C66: theory against experiment

matlockite-type SrClF (P4/nmm). Calculations give 28.1 GPa with HSE06, 28.4 GPa with PBE0, 32.2 GPa with HSEsol, 25.6 GPa with PBE and 36.1 GPa with LDA. Measurements give 31.5 GPa (ultrasonic and Brillouin scattering).

YNi2B2C (I4/mmm). Calculations give 132 GPa with PBE0, 138 GPa with r2SCAN, 147 GPa with LDA, 127 GPa with PBE and 123 GPa with HSE06. Measurements give 140 GPa (77 K, ultrasonic phase method), 142 GPa (single crystal, 300 K, resonant ultrasound spectroscopy) and 143 GPa (300 K, time of flight).

hexagonal close-packed Lu. Calculations give 34.6 GPa with PBE0, 32.6 GPa with r2SCAN, 32.7 GPa with HSE06, 31.4 GPa with PBE and 37.9 GPa with LDA. Experiment gives 28.03 GPa (hcp, single crystal, 198 K).

hcp Co. Calculations give 97.3 GPa with optB88-vdW, 112 GPa with PBEsol, 126 GPa with LDA, 110 GPa with revPBE+D3 and 95.5 GPa with PBE. Measurements give 71 GPa (single crystal, ultrasound) and 70.6 GPa (hexagonal, single crystal, 298 K).

MgSiO3 ilmenite. Calculations give 156 GPa with HSE06, 136 GPa with BLYP, 156 GPa with MS2, 153 GPa with LDA and 156 GPa with r2SCAN. Experiment gives 152 GPa (ilmenite, single crystal).

matlockite-type BaBrF (P4/nmm). Calculations give 27.6 GPa with r2SCAN+rVV10. In the lab it is 24.7 GPa (sound velocities).

tetragonal WSi2 (I4/mmm). Calculations give 200 GPa with PBE, 217 GPa with r2SCAN, 217 GPa with LDA, 213 GPa with PBEsol and 223 GPa with HSE06. In the lab it is 217.5 GPa.

rhombohedral Bi. Calculations give 28 GPa with r2SCAN0, 27.6 GPa with r2SCAN+rVV10, 27.7 GPa with PBEsol, 24.1 GPa with r2SCAN and 30.4 GPa with LDA. Experiment gives 19.4 GPa (single crystal, 301 K).

CeIrIn5 (P4/mmm). Calculations give 39.3 GPa with r2SCAN. In the lab it is 42 GPa (tetragonal, single crystal, 295 K, resonant ultrasound).

LuNi2B2C (I4/mmm). Calculations give 140 GPa with PBE, 155 GPa with r2SCAN, 135 GPa with HSE06, 155 GPa with PBEsol and 164 GPa with LDA. In the lab it is 157.1 GPa (77 K, ultrasonic phase method).

Ca5(PO4)3F (P63/m). Calculations give 54.6 GPa with SCAN, 49.4 GPa with vdW-DF-cx, 49.5 GPa with PBE0, 49.3 GPa with HSE06 and 51.5 GPa with r2SCAN. In the lab it is 49.5 GPa (fluorapatite, single crystal, 298 K, natural crystal, ultrasonic pulse superposition) and 50.87 GPa (fluorapatite, single crystal, 298 K, natural Durango crystal, adiabatic, ultrasonic pulse superposition).

YLF (LiYF4). Calculations give 22.3 GPa with LDA, 26.3 GPa with PBE0, 21.9 GPa with PBEsol, 24.1 GPa with PBE and 26.3 GPa with HSE06. Measurements give 17.7 GPa (ultrasonic).

Mn3Sn (P63/mmc). Calculations give 41.6 GPa with r2SCANh, 38.1 GPa with HSE06, 55 GPa with RPBE, 66.7 GPa with PBE and 46.4 GPa with vdW-DF2. In the lab it is 50.8 GPa (hexagonal kagome, antiferromagnetic, single crystal, 300 K, resonant ultrasound spectroscopy).

α-As. Calculations give 52.7 GPa with PBEsol, 39.6 GPa with PBE, 55.8 GPa with LDA, 44.3 GPa with r2SCAN+D4 and 45.1 GPa with vdW-DF3-opt2. Experiment gives 50 GPa (single crystal, ultrasonic pulse echo).

Ag2(NH3)4SO4 (P-421c). Calculations give 13.1 GPa with r2SCAN+rVV10 and r2SCAN and 13.1 GPa with r2SCAN+rVV10. Experiment gives 11.6 GPa (single crystal, 293 K).

β-Sn. Calculations give 30.8 GPa with r2SCAN. Measurements give 22.7 GPa (tetragonal, single crystal, 298 K, adiabatic) and 24 GPa (β, single crystal, 301 K, adiabatic).